DFT results

1. Ga₅AlN₅Sb [Cm, #8]: GGA-PBEsol computed electronic band gap 0.00 eV
2. La2O3 [P-3m1], -1.2% biaxial strain in the (10-10) plane: GGA-PBE computed electronic band gap 3.81 eV; vs measured: unstrained La2O3 (P-3m1): band gap 5.4 eV (single crystal, optical absorption edge)